First-principles data

Cs2PaF7 (space group C2/c), neutral H interstitial, simulation box of 40 atoms / HSE06 / calculated largest spacing between adjacent energy levels near the Fermi level 4.396 eV / calculated energy of the lowest unoccupied state relative to the highest occupied state 4.396 eV / net spin magnetic moment per cell 1 μ_B
orthorhombic MgGeN2 (space group Pna21), Co substituting for Ge, 12.5% Co / r2SCAN0 (remark: doubtful: the run may have ended in a false, metastable or unconverged electronic or spin state) / calculated largest spacing between adjacent energy levels near the Fermi level 1.810 eV / calculated energy of the lowest unoccupied state relative to the highest occupied state 1.688 eV / net spin magnetic moment per cell 3 μ_B / maximum local spin moment 2.654 μ_B; vs measured: MgGeN2 (Pna21): band gap 4.28 eV (film, optical transmittance)
Zn2GaNO2 (space group Cmc2_1) / r2SCAN / calculated largest spacing between adjacent energy levels near the Fermi level 1.573 eV / calculated energy of the lowest unoccupied state relative to the highest occupied state 1.573 eV
K2ZnTe2 (space group C2/c) / DD-r2SCANH / calculated largest spacing between adjacent energy levels near the Fermi level 3.601 eV / calculated energy of the lowest unoccupied state relative to the highest occupied state 3.601 eV; vs measured: K2ZnTe2 (Ibam): band gap 3.0 eV (powder, optical)
ordered AlP0.75As0.25 (space group Pmm2) / DD-r2SCANH / calculated largest spacing between adjacent energy levels near the Fermi level 2.303 eV / calculated energy of the lowest unoccupied state relative to the highest occupied state 2.303 eV
SrY2Te4 (space group Cmcm) / evGW0@PBEsol / calculated largest spacing between adjacent energy levels near the Fermi level 1.240 eV / calculated energy of the lowest unoccupied state relative to the highest occupied state 1.240 eV
Ga4Al4Se7S (space group P3m1) / HSE06+D3(BJ) / calculated largest spacing between adjacent energy levels near the Fermi level 1.781 eV / calculated energy of the lowest unoccupied state relative to the highest occupied state 1.781 eV
Cs2GeSb2 (space group C2/c), In substituting for Ge, 1 in 6 / vdW-DF / calculated largest spacing between adjacent energy levels near the Fermi level 0.587 eV / calculated energy of the lowest unoccupied state relative to the highest occupied state 0.000 eV
VMoO5 (space group P4/n) / HISS (remark: doubtful) / calculated largest spacing between adjacent energy levels near the Fermi level 3.655 eV; vs measured: optical gap 0.9 eV (direct allowed extrapolation, lower of two edges, photoacoustic spectroscopy)
CsTe (space group Pbam), Bi substituting for Te, 1 in 16 / r2SCAN (remark: doubtful) / calculated largest spacing between adjacent energy levels near the Fermi level 0.668 eV
α-PbO2-type SnO2, Au on the Sn site, 25% Au-doped / SCAN+rVV10 / calculated largest spacing between adjacent energy levels near the Fermi level 0.318 eV / calculated energy of the lowest unoccupied state relative to the highest occupied state 0.318 eV; vs measured: SnO2 (Pbcn): band gap 3.74 eV (film, optical transmission)
Bi4Sb2Se4Te5 (space group P1), Si on the Sb site (next to 4 Se and 2 Te), substituted fraction x = 1/4 / r2SCAN+D3(BJ) / calculated largest spacing between adjacent energy levels near the Fermi level 0.268 eV / calculated energy of the lowest unoccupied state relative to the highest occupied state 0.000 eV
Ga2Te5 (space group I4/m), Ni on the Te site (4-fold site), substituted fraction x = 1/20 / HSE06 / calculated largest spacing between adjacent energy levels near the Fermi level 1.681 eV / calculated energy of the lowest unoccupied state relative to the highest occupied state 1.681 eV; vs measured: Ga2Te5 (I4/m): smallest direct gap 1.36 eV (film, optical absorption corrected for scattering)
MgAl2GeN4 (space group I-42m), neutral Al-site vacancy, simulation box of 40 atoms / DD-RSH-CAM (remark: doubtful) / calculated largest spacing between adjacent energy levels near the Fermi level 1.840 eV
SrSeO4 (space group P2_1/c), Pb on the Sr site, substituted fraction x = 1/4 / HSE06 / calculated largest spacing between adjacent energy levels near the Fermi level 5.999 eV / calculated energy of the lowest unoccupied state relative to the highest occupied state 5.999 eV
ScGe2TaO8 (space group I-4), Mo on the Ta site, substituted fraction x = 1/4 / PBEsol (remark: doubtful) / calculated largest spacing between adjacent energy levels near the Fermi level 1.631 eV